1. monoclinic CdHgSTe (P2), +3% biaxial (100) strain at constant perpendicular cell length: DFT-PBE average nearest-neighbor distance ⟨d_NN⟩ 2.655 Å, shortest Cd–X distance (X in the first shell) 2.544 Å, longest Cd bond length in the first coordination shell 2.674 Å
2. In2AlP2As (P-3m1): DFT (LDA) ΔH_f -0.14 eV per atom
3. trigonal strontium metaantimonate (P-31m), lattice fixed to that of SrBi2O6: HSE06@PBE calculated smallest direct gap 3.797 eV
4. rhombohedral Hf6AlC7 (R-3m): SevenNet-0 (machine-learned potential) incompressibility 243 GPa
5. A15 Mo3Ga: DFT (LDA) volume per atom 14.6 Å³ per atom; vs observed: volume 15.06 Å³/atom (65 K, diffraction)
6. ZrSe2, sheet, -1.2% uniaxial strain along a shortest lattice vector: DFT-PBEsol strain energy 1.279 meV atom⁻¹, uniaxial stress as force per unit width (positive for tension) -0.814 N/m
7. coesite (SiO2) (C2/c), -4.5% biaxial strain in the (001) plane: MACE-MPA-0 (machine-learned potential) frequency of the lowest Γ-point optical mode (negative values denote imaginary frequencies) 86.98 cm^-1
8. monoclinic Sn2STe (Pm): DFT-PBEsol volume per atom 29.2 Å³ per atom
9. cubic zinc phosphide (Pn-3m), P = 4 GPa: PET-OMAD-S (machine-learned potential) volume per atom 17.0 Å³ per atom; vs observed: Zn3P2 (P42/nmc) at ambient pressure: volume 18.59 Å³/atom (diffraction)
10. B3 beryllium selenide, -3.6% [111] uniaxial strain, lateral dimensions fixed: PBE+D3(BJ) frequency of the lowest Γ-point optical mode (negative values denote imaginary frequencies) 538.6 cm^-1, direction-averaged optical dielectric constant 6.125, directionally averaged long-wavelength refractive index 2.475, Δn (n_e − n_o) -0.022; vs observed: unstrained BeSe (F-43m): electronic permittivity 6.1
11. tetragonal YSiGeNbS8 (I-4m2), -3% biaxial (001) strain at constant perpendicular cell length: DFT (LDA) strain energy 24.48 meV atom⁻¹, mean in-plane normal stress in the tension-positive convention -6.588 GPa
12. tetragonal TiMoN (I41md), +1.2% strain applied along the [100] axis: PET-MAD-S 1.6 (machine-learned potential) strain energy 1.734 meV atom⁻¹, uniaxial stress (tension positive) 3.917 GPa
13. rhombohedral Hf2VWMn4 (R-3m): PET-OMat-S (machine-learned potential) frequency of the lowest Γ-point optical mode (negative values denote imaginary frequencies) 121.0 cm^-1
14. hexagonal NbAl5 (P6322): PET-OMAD-S (machine-learned potential) elastic stiffness constant C44 101.8 GPa
15. tetragonal Pb2TiTaO6 (P4/mmm), -0.5% strain applied along the [100] axis: DFT-PBEsol density of electronic states g(E) within roughly 0.2 eV on either side of the Fermi level 0.292 states/eV per atom, electron spin polarization in an energy window around E_F 15.67 %, strain energy 0.363 meV atom⁻¹, uniaxial stress (tension positive) -1.520 GPa
16. hexagonal AlBN2 (P-6m2), P = 1 GPa: PBE+D3(BJ) calculated bandgap energy 2.22 eV
17. monoclinic Ge3Si3N8 (Pm), under biaxial strain of +0.75% in the (001) plane: DFT-PBEsol volume per atom 11.5 Å³ per atom
18. rhombohedral CuAl4 (R-3m): MACE-MPA-0 (machine-learned potential) frequency of the lowest Γ-point optical mode (negative values denote imaginary frequencies) 76.12 cm^-1
19. wurtzite CdSe (P63mc), +2% uniaxial strain along [0001]: HSE06@PBE calculated bandgap energy 1.37 eV; vs observed: unstrained CdSe (P63mc): band gap 1.7 eV (300 K)
20. cubic EuCu (Pm-3m): DFT-PBE lattice parameter a 3.619 Å, theoretical density 7.548 g/cc, average nearest-neighbor distance ⟨d_NN⟩ 3.134 Å
21. AlB2N2P (Cm), -0.5% uniaxial strain along [001]: PBE+D3(BJ) average lateral strain -0.013 %
22. rhombohedral FeNiHf2O6 (R3): DFT-PBEsol net spin moment 0.60 Bohr magnetons per atom
23. tetragonal YCoAgB2 (I-4m2): DFT-PBEsol density of electronic states g(E) within roughly 0.2 eV on either side of the Fermi level 0.711 states/eV per atom, electron spin polarization in an energy window around E_F -4.95 %, largest local magnetic moment (spin contribution) 0.409 μB
24. Al2TeS (R-3m): DFT (r2SCAN) density of electronic states g(E) within roughly 0.2 eV on either side of the Fermi level 0.450 states/eV per atom, ⟨v_F⟩ 7.397 10⁵ m/s
25. orthorhombic phosphorus pentaselenide (Fdd2), under biaxial strain of -2.4% in the (100) plane: optB88-vdW effective mass of electrons 1.23 m_e
26. rhombohedral Mn2ZrPbO6 (R3): MACE-MPA-0 (machine-learned potential) G_Hill 44.48 GPa, Young's modulus E in the Hill approximation 118.6 GPa, elastic stiffness constant C11 211.9 GPa, elastic stiffness constant C12 106.7 GPa, elastic stiffness constant C13 70.80 GPa, elastic stiffness constant C33 163.8 GPa
27. cubic K2TaSbO6 (Fm-3m): DFT (r2SCAN) incompressibility 192 GPa
28. rhombohedral yttrium chloride (R-3), P = 1 GPa: r²SCAN+D3(BJ) lattice parameter a 6.723 Å, unit-cell parameter c 17.18 Å, theoretical density 2.892 g/cc, average nearest-neighbor distance ⟨d_NN⟩ 2.626 Å, mean distance between the yttrium site and the 3 closest atoms 2.626 Å; vs observed: YCl3 (monoclinic, C2/m) at ambient pressure: density 2.61 g/cm³ (298 K, X-ray density)
29. tetragonal AuIn (P4/mmm), +3% strain applied along the [001] axis: revPBE+D3(BJ) (remark: without LO-TO splitting) top zone-centre optical mode 107 cm^-1
30. orthorhombic Mg2Cd2SSeTe2 (Pmm2): DFT (r2SCAN) effective mass of electrons 0.18 m_e
31. tetragonal LiLaZn4Ge4 (P4mm): TPSS density of electronic states g(E) within roughly 0.2 eV on either side of the Fermi level 0.186 states/eV per atom
32. SnS2 (Fd-3m): DFT (LDA) ΔH_f -0.51 eV per atom; vs observed: SnS2 (P-3m1): formation enthalpy -153 kJ/mol